DFT results

Q: What does r2SCAN+U+rVV10 give for Bi2FeO5 (P4/nmm)?
A: The ρ is 7.15 g/cm3, the energy relative to competing phases is 180 meV per atom and the density of states at the Fermi level is 0.08 per eV per atom.

Experimentally, SrCrF6 (R-3m) has a volume of 12.52 Å³/atom (diffraction).
Task: estimate the r2SCAN+U result for SrCrF6 (C2/m).
Answer: V/N 12.5 Å^3/atom

Task: estimate the r2SCAN+rVV10 result for AuScGeO5 (P212121).
Answer: formation enthalpy -2.00 eV/atom

In experiments on Sb2S3 (Pnma), the cohesive energy is 3.12 eV per atom (heats of formation). In experiments on Sb2S3 (stibnite, Pnma), the density is 4.63 g/cm³ (calculated from X-ray cell).
Task: estimate the r2SCAN+rVV10 result for antimony trisulfide (Sb2S3) (Pmmn) (treated as non-magnetic).
Answer: ρ 4.31 g/cm3 and cohesive energy E_c 3.22 eV/atom

Task: estimate the r2SCAN result for Re4Ir5B (P-6m2).
Answer: shear elastic modulus 196 GPa and elastic modulus 504 GPa

Task: estimate the r2SCAN result for LaYFe2Rh2GeSi3 (P4mm).
Answer: maximum on-site magnetic moment 2.55 μ_B, μ_0M 0.00 T, magnitude of the spin polarization at the Fermi level 0.00 % and energy by which FM order is favored over the best competing order -12 meV per magnetic atom

Q: What does r2SCAN give for Ga3ZrO6 (P2_1/c)?
A: The computed band gap is 2.93 eV.

Q: What does r2SCAN give for Cs5KAsI3 (P2_1)?
A: The ρ is 3.74 g/cm3, the energy relative to competing phases is 46 meV per atom and the cohesive energy E_c is 2.29 eV/atom.

Task: estimate the r2SCAN result for Zr3Sb2O10 (Pc).
Answer: formation enthalpy -2.78 eV/atom

Q: What does r2SCAN give for Cm2AgAl (Fm-3m)?
A: The formation enthalpy is -0.24 eV/atom.

Q: What does r2SCAN give for HfTi8PbSi2C6 (P-3m1)?
A: The net spin moment is 0.00 μB per atom.

Q: What does r2SCAN give for Cu2ZrGeO6 (C2/c)?
A: The V/N is 12.2 Å^3/atom.

Q: What does r2SCAN give for SiNCl (Pca21)?
A: The formation enthalpy is -1.37 eV/atom.

Q: What does the learned potential PET-MAD, at its own relaxed structure and not DFT's give for In2Mo2O9 (P-3)?
A: The V_0 (MLIP-relaxed structure) is 12.78 Å^3/atom, the formation energy from a machine learning potential at its own optimized geometries is -1.842 eV/atom and the formation energy with respect to competing phases, with relaxations and energies from the same ML interatomic potential is 167 meV per atom.

Task: estimate the r2SCAN result for cubic perovskite LaCuO3.
Answer: net spin moment 0.00 μB per atom

Task: estimate the r2SCAN+rVV10 result for MgGeAs2 (P41212).
Answer: ρ 4.01 g/cm3, energy relative to competing phases 90 meV per atom and cohesive energy E_c 3.27 eV/atom

Q: What does r2SCAN with spin-orbit coupling give for In2GePo (I-42d)?
A: The k-space separation of the Weyl nodes closest to the Fermi level (r2SCAN) is 0.00 Å⁻¹.

Q: What does r2SCAN give for Cd2Zn3O5 (P2_1)?
A: The net spin moment is 0.00 μB per atom.

Q: What does r2SCAN+U+rVV10 give for Ni3SnO5 (C2)?
A: The V/N is 10.5 Å^3/atom.

Task: estimate the r2SCAN result for LiMnNi4Ga2 (Pmmm).
Answer: formation enthalpy -0.26 eV/atom

Task: estimate the r2SCAN result for NbCrMnAl5 (I4mm).
Answer: formation enthalpy -0.31 eV/atom

Task: estimate the r2SCAN result for Lu3SnB (Pm-3m).
Answer: ρ 9.50 g/cm3, energy relative to competing phases 32 meV per atom, cohesive energy E_c 5.08 eV/atom and density of states at the Fermi level 0.25 per eV per atom

Q: What does r2SCAN give for TmScS3 (Pnma)?
A: The bulk modulus B is 82 GPa.

Task: estimate the r2SCAN result for a Li2BaSn(101) slab (Pmmn).
Answer: E_vac − E_VBM 2.94 eV